We ran PET-MAD-S 1.6 (machine-learned potential) on ordered Ga0.4Al0.6P0.6As0.4 (Imm2) and found that its lowest zone-centre optic mode frequency (negative when imaginary) is 80.35 cm-1.

When ordered NiGe0.5Si0.5 (Pmn21) is calculated with DFT-PBE, the unit cell dimension a is 3.394 Å, the unit-cell edge length b is 5.327 Å, the lattice constant c is 5.739 Å, the ρ is 6.981 g/cm^3, the average nearest-neighbor distance is 2.322 Å and the shortest interatomic distance is 2.280 Å.

When the (010) surface of SnSi2 (Imm2) (18.6 Å film, hydrogen-capped) is calculated with HSE06@PBE, the calculated energy band gap is 1.02 eV.

When the (111) face of Ag-Zn compound Ag3Zn (Pm-3m) (t_film = 9.2 Å) is calculated with DFT-PBEsol, the electron work function is 4.67 eV.

We ran revPBE on a 2D sheet of tungsten diselenide and found that its calculated largest spacing between adjacent energy levels near the Fermi level is 1.496 eV and its calculated occupied-unoccupied gap is 1.496 eV.

We ran DFT-PBE on Al substituting for Si in ZnSiSb2 (R3m) (1 in 13) and found that its near-Fermi-level density of states (DOS, window half-width ≈ 0.4 eV) is 0.214 states/eV per atom.

We ran PET-OMat-S (machine-learned potential) on the (100) face of titanium nickel silicide (TiNiSi2) (Pmn21) (t_film = 7.6 Å) and found that its surface energy γ is 1.40 J m⁻².

When SnSe (orthorhombic (GeS-type, Pnma)) is measured, the ionisation energy is 4.92 eV ((100) face, XPS secondary cut-off). When the (001) surface of rock-salt SnSe (Fm-3m) (12.0 Å film) is calculated with DFT-PBE, the ionisation energy is 4.15 eV.